Measurements on IrSr2O4 (I41/acd) find a volume of 13.89 Å³/atom (diffraction). When orthorhombic IrSr2O4 [#64] is calculated with SCAN, the mean atomic volume is 13.8 Å3/atom.
We ran HSE on orthorhombic Cs2WO3F4 [#36] and found that its calculated bandgap energy is 4.94 eV.
When InVO2F4 [P-1] is calculated with HSE, the calculated bandgap energy is 4.40 eV.
We ran r²SCAN on Ca4Ni13 [R-3m] and found that its compression modulus is 87 GPa.
We ran r²SCAN on the (10-14) face of rhombohedral ordered Cd0.5Zn0.5O [#166] and found that its ionisation energy is 5.07 eV.
When the (0001) surface of Hg2Nb9N8 [R3m] is calculated with r²SCAN, the work function φ is 4.73 eV.
We ran r²SCAN on monoclinic Ti5O9 [#8] and found that its compression modulus is 191 GPa.
We ran r²SCAN on orthorhombic In4BaO7 [#63] and found that its calculated density is 6.96 g/cm³, its energy relative to competing phases is 94 meV atom⁻¹ and its cohesive energy of the solid is 4.57 eV per atom.
When Co2Si [Pnma] is calculated with r²SCAN, the Wulff shape elongation is 1.04, the ECS flatness is 1.01, the relative area of the most exposed facet family in the Wulff construction is 26 %, the mean surface energy of the equilibrium morphology is 2.20 J m-2, the formation energy of a 5-nanometer particle is -0.135 eV per atom and the sphericity (Wulff construction) is 0.95.
When the (0001) face of rhombohedral Sc5Cs2S6 [#166] is calculated with r2SCAN+rVV10, the surface energy is 0.13 J m-2.
We ran r²SCAN on monoclinic Zr4O6(OH)4·H2O [#15] and found that its mean atomic volume is 9.7 Å3/atom.
When YMgGaO4 [Pnma] is calculated with r²SCAN, the calculated density is 5.54 g/cm³, the energy relative to competing phases is 79 meV atom⁻¹ and the cohesive energy of the solid is 5.78 eV per atom.
We ran the study of adsorption in HSE06 (starting from r2SCAN's structures) on the (11-20) face of rhombohedral CuNa3Se2 [#167] and found that its adsorption energy E_ads of CO calculated with the HSE06 hybrid functional is -0.14 eV.
When rhombohedral Li3SiS [#166] is calculated with r²SCAN, the mean atomic volume is 15.9 Å3/atom.
When orthorhombic ZnOHF [#36] is calculated with r²SCAN, the G-modulus is 23 GPa and the Young's modulus E is 64 GPa.
We ran r²SCAN on orthorhombic W3ZnBi4O16 [#37] and found that its calculated density is 8.48 g/cm³, its energy relative to competing phases is 19 meV atom⁻¹ and its cohesive energy of the solid is 5.23 eV per atom.